Calculated properties

Sr2Cr3As2O2 (I-4m2)
functional: HISS
calculated band gap: 0.00 eV

monoclinic GaIn3Te2Se2 (Cm)
functional: PET-OMat-S+D3(BJ) (machine-learned potential)
polycrystalline shear modulus in the Voigt-Reuss-Hill approximation: 12.80 GPa
Hill-averaged Young's modulus: 32.61 GPa
Poisson's ratio (Voigt–Reuss–Hill average): 0.274

tetragonal CdRb2F2I2 (I4/mmm), -1.5% (001) biaxial strain, out-of-plane dimension fixed
functional: r²SCAN
total (electronic + ionic) dielectric constant: 6.7

hexagonal Zn5Pd (P-62m)
functional: HSE
bulk modulus K: 102 GPa

tetragonal AlAgCa2Te4 (I-42m)
functional: PET-OMAD-S (machine-learned potential)
remark: without LO-TO splitting
highest-frequency Γ mode without LO–TO splitting: 293 cm-1

tetragonal MgCaSr2O4 (I-4m2)
functional: GGA-PBEsol
formation energy: -2.72 eV atom⁻¹

wurtzite GaP (P63mc), (10-10) biaxial strain, ε = +3.6%
functional: PBEsol+D3(BJ)
calculated band gap: 0.90 eV
observed: GaP (P63mc): band gap 2.19 eV (nanostructure, film, 10 K, photoluminescence excitation)

trigonal Sc2O2S (P-3m1), under uniaxial strain of -3% in the [0001] direction
functional: N12
cell volume per atom: 12.9 Å3/atom
observed: unstrained Sc2O2S (P63/mmc): volume 13.43 Å³/atom (diffraction)

ThCr2Si2-type Co2SrSi2
functional: r²SCAN
N(E) within ~0.2 eV of EF: 0.339 states/eV per atom
intraband plasma frequency ωp (isotropic average): 3.689 eV
in-plane Drude plasma frequency: 3.349 eV
c-axis Drude plasma frequency: 4.288 eV
bulk resistivity × MFP, directional mean: 19.78 10⁻¹⁶ Ω m²
basal-plane resistivity scaling figure of merit (ρ0λ): 21.26 10⁻¹⁶ Ω m²

tetragonal Zn2SiO4 (I-42m), under uniaxial strain of -0.5% in the [001] direction
functional: r²SCAN
avg. transverse strain εT: 0.212 %

Cu3Zn2Al (Cmmm)
functional: SG4
N(E) within ~0.2 eV of EF: 0.202 states/eV per atom

rhombohedral Al2Co3Mo3 (R32), under 8 GPa pressure
functional: EAM (force field)
lowest q = 0 optical phonon frequency ν_opt (minus sign if imaginary): 80.72 cm-1

cubic Ga2O3 (Ia-3)
functional: OFR2
cell volume per atom: 10.0 Å3/atom
observed: Ga2O3 (C2/m): volume 10.44 Å³/atom (273 K, diffraction)

triclinic SnMg2GeAsP3 (P1)
functional: GGA-PBEsol
remark: doubtful
ε∞ (isotropic average): 10.17
mean long-wavelength refractive index: 3.190

hexagonal MnGe (P6/mmm)
functional: LDA
magnetic moment: 0.77 μ_B/atom
observed: MnGe (B20, P213): saturation moment per atom 0.95 μB (in a saturating field, 5 K, approximate; field-induced technical saturation above about 13 T, helimagnet, magnetization curves)

monoclinic Nb2ScYO8 (P2)
functional: r2SCAN+D3(BJ)
calculated band gap: 3.91 eV

orthorhombic Cr2MgO5 (Cmcm), with the lattice vectors of MgV2O5
functional: HISS
largest local spin magnetic moment μ_spin: 1.869 μ_B

rhombohedral Al2Ga3In3Sb8 (R3m)
functional: PET-OMAD-S (machine-learned potential)
formation energy: -0.09 eV atom⁻¹

KCN (Pmmn), +4.5% shear strain between [001] and [100]
functional: r2SCAN+D3(BJ)
lowest q = 0 optical phonon frequency ν_opt (minus sign if imaginary): 53.54 cm-1
ε∞ (isotropic average): 2.048
mean long-wavelength refractive index: 1.431
observed: unstrained KCN (cubic, Fm-3m): refractive index 1.41 (at 589 nm)

Ba2Ca2Zn2BiAs3 (Cm)
functional: r²SCAN
ρ_calc: 5.347 g cm⁻³
average nearest-neighbor distance: 2.819 Å
lattice parameter along the a axis: 17.26 Å
lattice constant b: 4.441 Å
lattice constant c: 7.451 Å
β (conventional cell): 90.82 degrees

antiperovskite InSc3N (Pm-3m), under uniaxial strain of -2% in the [111] direction
functional: GGA-PBEsol
cell volume per atom: 17.0 Å3/atom
observed: unstrained InSc3N (Pm-3m): volume 17.60 Å³/atom (diffraction)

monoclinic Al2Ba2O5 (C2/m)
functional: r2SCAN+D3(BJ)-ATM
conduction-band effective mass: 0.77 mₑ

tetragonal InAgI4 (I-4)
functional: GGA-PBEsol
C13: 6.75 GPa
C33: 14.00 GPa
C44: 7.18 GPa
Poisson's ratio (Voigt–Reuss–Hill average): 0.240
longitudinal wave velocity of the polycrystalline aggregate: 1.647 km s⁻¹
isotropic aggregate VS: 0.963 km s⁻¹

trigonal ZrKCsF6 (P312), (10-10) biaxial strain, ε = -1.5%
functional: LDA
cell volume per atom: 20.8 Å3/atom